Formula & Space group & System & lab value & Theory & Remark & ω_max(Γ) [1/cm] \\
\hline
Ge₃N₄ & P31c, No. 159 & uniaxially strained by +2.4% along [112̄0], zero transverse strain & unstrained Ge3N4 (Fd-3m): highest zone-centre phonon 856 cm⁻¹ (powder, Raman spectroscopy) & PBEsol & without LO-TO splitting & 855 \\
ordered AlP₀.₂As₀.₂Sb₀.₆ & Imm2, No. 44 & - & - & r2SCAN+D3(BJ) & without LO-TO splitting & 400 \\
rock-salt SnSe & Fm-3m & -4.5% uniaxial strain along [111], other dimensions held & - & optPBE-vdW & without LO-TO splitting & 54 \\
BaSrAg₂S₂Se & Cm, No. 8 & - & - & r2SCAN & without LO-TO splitting & 250 \\
YTaAs & I4/mmm & - & - & PET-OMAD-S (machine-learned potential) & without LO-TO splitting & 217 \\
ZrNiGe2 & P4/nmm & - & - & HSE06 & without LO-TO splitting & 269 \\
Ca₆Se₃O₂ & C2/m, No. 12 & - & - & r2SCAN & without LO-TO splitting & 310 \\
Pd-Rh compound Pd₃Rh & Pm3̄m, No. 221 & - & - & HSE06 & without LO-TO splitting & 231 \\
Hf-Cu compound HfCu₂ & P6/mmm, No. 191 & (0001) plane strained biaxially by +0.75% & - & r2SCAN & without LO-TO splitting & 234 \\
Ir₂InGe (iridium indium germanide) & P4/mmm, No. 123 & - & - & r2SCAN & doubtful; without LO-TO splitting & 240 \\
Ni₂Zn₂Ge (nickel zinc germanide) & P3̄m1, No. 164 & - & - & PBEsol & without LO-TO splitting & 275 \\
In5PAs3Sb & R3m & - & - & PET-OMat-S (machine-learned potential) & without LO-TO splitting & 288 \\
CdAlPSe & R3m & on the lattice of ZnAlPSe & - & PBEsol & without LO-TO splitting & 470 \\
half-Heusler NbIrGe & - & - & - & HSE06 & without LO-TO splitting & 226 \\
V₆Ge₂P & P6̄2m, No. 189 & - & - & PET-OMat-S (machine-learned potential) & without LO-TO splitting & 494 \\
ordered Sn₀.₁₂₅Ge₀.₆₂₅Si₀.₂₅ & P3m1, No. 156 & - & - & PBEsol & without LO-TO splitting & 456 \\
ordered Ba₀.₂₅Sr₀.₇₅NiSi & I4mm, No. 107 & at 4 gigapascals & - & PBEsol & without LO-TO splitting & 347 \\
TaHf2W3 & P4/mmm & - & - & PET-OMat-S (machine-learned potential) & without LO-TO splitting & 170 \\
ordered HgS₀.₂Se₀.₆Te₀.₂ & Imm2, No. 44 & - & - & PBEsol & without LO-TO splitting & 225 \\
NbMoSi₄ (niobium molybdenum silicide) & P4/mmm, No. 123 & - & - & SevenNet-0 (machine-learned potential) & without LO-TO splitting & 330 \\
InCrO₂ (indium chromium oxide) & R3̄m, No. 166 & (112̄0) plane strained biaxially by +1% & - & PBEsol & without LO-TO splitting & 498 \\
ordered Hf₀.₅Ti₀.₅C & P4/mmm, No. 123 & - & - & PBEsol & without LO-TO splitting & 655 \\
Hf-Ti-Nb-Sn compound HfTiNbSn & P4mm, No. 99 & - & - & HSE06 & without LO-TO splitting & 259 \\
RuPtO4 & Cmmm & -2.4% biaxial strain in the (001) plane & - & HSE06 & doubtful: the run may have ended in a false, metastable or unconverged electronic or spin state; without LO-TO splitting & 832 \\